DFT results

According to WC, wurtzite gallium phosphide ([1-100] axis strained uniaxially by +0.5%) has a calculated smallest direct gap of 1.232 eV. In experiments on GaP (wurtzite, P63mc), the band gap is 2.13 eV (nanostructure, 4 K).
At the DFT (r2SCAN) level, Ba2ZrTiO6 (P4/mmm) shows a calculated smallest direct gap of 2.721 eV.
According to HSE06@PBE, Al1 Ga2 In1 O6 (R3, no. 146) has a calculated smallest direct gap of 4.091 eV.
According to DFT (r2SCAN), In1 N6 Sc4 Y1 (Cm, no. 8) ((100) plane strained biaxially by +1%) has a calculated smallest direct gap of 0.992 eV.
According to hybrid DFT (HSE06), InGaN2 (R3m) has a calculated smallest direct gap of 1.112 eV. As measured, In0.5Ga0.5N (alloy, wurtzite, P63mc) has a band gap of 1.75 eV (film, 295 K, optical absorption).
According to DFT-PBEsol, Cd1 Ge2 Mg1 O6 (R3, no. 146) (with the lattice vectors of MgCdSn2O6) has a calculated smallest direct gap of 1.112 eV.
According to LDA+U, Se4 V1 (C2/c, no. 15) (remark: doubtful: the gap is so narrow that the bands may be crossed or inverted) has a calculated smallest direct gap of 0.284 eV.
At the DFT-PBEsol level, Al1 As4 Ga2 In1 (Pm, no. 6) (ε = +2.4% along [010], all other strain components zero) shows a calculated smallest direct gap of 0.283 eV.
At the HSE06@PBE level, Cd2 Se1 Te1 (P3m1, no. 156) ((11-20) biaxial strain, ε∥ = -1.5%, ε⊥ = 0) shows a calculated smallest direct gap of 1.029 eV.
According to DFT (r2SCAN), beta-Si3N4 (P63/m) has a calculated smallest direct gap of 5.197 eV. Measurements on Si3N4 (c (cubic), Fd-3m) find a band gap of 4.8 eV.
According to hybrid DFT (HSE06), Ge2 Mg1 O6 Zn1 (R3, no. 146) (with the lattice vectors of MgZnSn2O6) has a calculated smallest direct gap of 3.462 eV.
At the GW (G0W0@PBE) level, LiBr (lithium bromide) (P6_3/mmc, no. 194) ((10-10) plane strained biaxially by -1%) shows a calculated smallest direct gap of 7.050 eV. Experiment gives unstrained LiBr (rock salt, Fm-3m) a band gap of 7.6 eV (mostly low-temperature values).
According to optB86b-vdW+U, Bi1 Li4 O12 Ta1 V2 (R3, no. 146) ((0001) plane strained biaxially by +0.8%) has a calculated smallest direct gap of 1.685 eV.
At the GW (G0W0@PBE) level, t-hafnia ([001] axis strained uniaxially by +3%) shows a calculated smallest direct gap of 6.430 eV. Experimentally, unstrained HfO2 (phase not stated) has a smallest direct gap of 5.9 eV.
At the HSE06@PBE level, GaAlO3 (R3) shows a calculated smallest direct gap of 5.426 eV. Measurements on GaAlO3 (alloy, R-3c) find a band gap of 6.45 eV (film, XPS energy-loss onset).
At the hybrid DFT (HSE06) level, Ag1 Cu3 I4 (P-43m, no. 215) shows a calculated smallest direct gap of 2.515 eV.
According to DFT (LDA), Cd1 Mg1 O3 Zn1 (P3m1, no. 156) ((0001) plane strained biaxially by -3%) has a calculated smallest direct gap of 1.076 eV.
At the HSE06@PBE level, C2 K2 Pd1 (P-3m1, no. 164) shows a calculated smallest direct gap of 2.366 eV. Measurements on it find a smallest direct gap of 2.55 eV (powder, diffuse reflectance).
According to GW (G0W0@PBE), S1 Se2 Y2 (P-6m2, no. 187) ((0001) biaxial strain, ε∥ = +2%, ε⊥ = 0) has a calculated smallest direct gap of 2.793 eV.
According to DFT (LDA), Cs1 F4 H2 K1 (I422, no. 97) ((001) plane strained biaxially by +2.4%) has a calculated smallest direct gap of 6.209 eV.
At the HSE06@PBE level, 4H-silicon carbide ((0001) biaxial strain, ε∥ = +2%, ε⊥ = 0) shows a calculated smallest direct gap of 4.357 eV. When unstrained SiC (cubic, F-43m) is measured, the smallest direct gap is 6.0 eV (300 K).
According to HSEsol, B4 N5 Sc1 (R3m, no. 160) has a calculated smallest direct gap of 3.307 eV.
At the WC level, K5 Na1 Se3 (P-62m, no. 189) (P = 1.5 GPa) shows a calculated smallest direct gap of 1.154 eV.
At the RPBE+D3 level, PbSiCl6 (C2) (+2.4% uniaxial strain along [100]) shows a calculated smallest direct gap of 3.753 eV.